Calculated properties

Au₂MgS₄ [I4₁/a, tetragonal] was studied in HSE06 hybrid DFT, where its average volume per atom equals 19 Å³/atom. Within DFT (PBEsol), AlScBi₂O₆ [R3, rhombohedral] ((0001) plane strained biaxially by +0.75%) is found to have a strain energy Es of 1.417 meV per atom and a mean biaxial stress (tension positive) of 2.451 GPa. InCu₂LaO₄ [P-3m1, trigonal] ((0001) plane strained biaxially by +1.5%) was studied in HSE06 hybrid DFT, where its average volume per atom equals 16 Å³/atom. Within rev-vdW-DF2, PbGeS₂ [Amm2, orthorhombic] is found to have an average volume per atom of 23 Å³/atom. Within PET-OMAD-S+D3(BJ) (machine-learned potential), TlCs₂Cl₃ [Immm, orthorhombic] (+1.5% equibiaxial strain in (001), other strain components zero) is found to have a strain energy Es of 2.049 meV per atom and a mean biaxial stress (tension positive) of 0.599 GPa. Within HSE06 hybrid DFT, Ni₂WTa₃ [Fmm2, orthorhombic] is found to have an enthalpy of formation of -0.1 eV/atom. Within HSE06 hybrid DFT, NbRh3Ga2 [P4/mmm] is found to have a calculated Eg of 0.0 eV. Within PET-OMat-S (machine-learned potential), Au₂V [Immm, orthorhombic] (remark: not the ground state; doubtful: it relaxed to a cell whose proportions differ from the given one's by over 8%) is found to have an average volume per atom of 17 Å³/atom. In experiments on Au2V (Cmcm), the volume is 15.93 Å³/atom (diffraction). Within BEEF-vdW, AlGa₂SbAs₂ [C222, orthorhombic] is found to have an enthalpy of formation of 0.0 eV/atom. SmSb₂O₄Br [P4/mmm, tetragonal] was studied in MACE-MPA-0 (machine-learned potential) (remark: without LO-TO splitting), where its highest Γ-point phonon frequency equals 522 cm^-1. Within HSE06+D3, SiSSe [Ima2, orthorhombic] (pressure: 4 GPa) is found to have a calculated Eg of 2.8 eV. Ba₂NaKBr₆ [R3, rhombohedral] ((0001) plane strained biaxially by +0.75%) was studied in r2SCAN meta-GGA, where its lowest zone-centre optic mode frequency (negative when imaginary) equals 41.79 cm^-1, its ε∞ (isotropic average) equals 2.661, its directionally averaged long-wavelength refractive index equals 1.631 and its birefringence n∥ − n⊥ relative to the optic axis equals -0.012. Within HSE06 hybrid DFT, RhLi₃O₄ [Cmmm, orthorhombic] ((010) plane strained biaxially by -1%) is found to have a calculated Eg of 2.1 eV. Within r2SCAN meta-GGA, Ag₅Sr [F-43m, cubic] (remark: without LO-TO splitting) is found to have a highest Γ-point phonon frequency of 213 cm^-1. Within rSCAN, TaNbNi2 [P4/mmm] is found to have a calculated Eg of 0.0 eV. Within PET-OMAD-S (machine-learned potential), AuGeAs₂ [C2/m, monoclinic] is found to have an average volume per atom of 20 Å³/atom. Within MACE-MPA-0 (machine-learned potential), SnHgPb₂Se₄ [P2/m, monoclinic] is found to have a B0 of 46 GPa. Within WC+SOC, CsYTe2 [P-3m1] is found to have an electron effective mass of 0.48 m₀. Within SevenNet-0 (machine-learned potential), NiMn₃Co₄B₄ [Amm2, orthorhombic] is found to have a highest Gamma-point phonon wavenumber of the calculated cell of 542.8 cm^-1 and a mixing enthalpy with respect to Fmmm CoNiB and Fmmm CoMnB of 13.67 meV per atom. CV₂ [P-3m1, trigonal] (uniaxially strained by +1.2% along [11-20]) was studied in GFN1-xTB (tight binding), where its average volume per atom equals 11 Å³/atom. As measured, unstrained CV2 (Pbcn) has a volume of 10.99 Å³/atom (diffraction). Within DFT-LDA, CaCs₂H₂F₂ [I4/mmm, tetragonal] (pressure: 1 GPa) is found to have an ε∞ (isotropic average) of 2.956, a directionally averaged long-wavelength refractive index of 1.719 and a birefringence n∥ − n⊥ relative to the optic axis of -0.012. Within r2SCAN meta-GGA, ZnCdMgO₃ [P3m1, trigonal] is found to have a mean phonon thermal conductivity κph at a temperature of 300 K of 16.44 W/(m K), a κL (⊥ c, 300 K) of 20.80 W/(m K), a lattice thermal conductivity κL along c at 300 K of 7.726 W/(m K) and a mean κ_lat of the monoisotopic crystal at T = 300 K of 17.54 W/(m K). TaLi₃O₄ [C2/m, monoclinic] ((001) plane strained biaxially by -1%) was studied in r2SCAN meta-GGA, where its longest O–X distance (X = first-shell neighbor) equals 2.326 angstrom and its lattice strain perpendicular to the (001) planes equals 0.477 %. Within DFT (PBEsol), Sc3Pd2Mg3Si [P-62m] (remark: doubtful) is found to have a near-Fermi-level density of states (DOS, window half-width ≈ 0.2 eV) of 0.654 states/eV per atom. MgHgZn2Se4 [P-4m2] was studied in AM05, where its calculated Eg equals 0.7 eV. Within DFT (PBEsol), Ti₂Zr₃Zn [P4/mmm, tetragonal] (remark: doubtful) is found to have an electrical resistivity at 300 K of 102 μΩ·cm. Within DFT (PBEsol), IrZrP [F-43m, cubic] is found to have a B0 of 185 GPa. GaZn₂AgS₄ [I-42m, tetragonal] was studied in PET-OMat-S (machine-learned potential), where its average volume per atom equals 21 Å³/atom. Within PBEsol+SOC, Zn₃V [P6₃/mmc, hexagonal] is found to have a net magnetic moment μ of 0.2 μB per atom. GaAl6Sb7 [R3m] was studied in r2SCAN meta-GGA, where its orientationally averaged effective hole mass (harmonic average) equals 0.178 m₀. Within r²SCAN0, Mg3SnO [Pm-3m] is found to have a calculated Eg of 0.8 eV. PbSnTl₂Se₃ [Cm, monoclinic] was studied in HSE06 hybrid DFT, where its electron effective mass equals 0.18 m₀.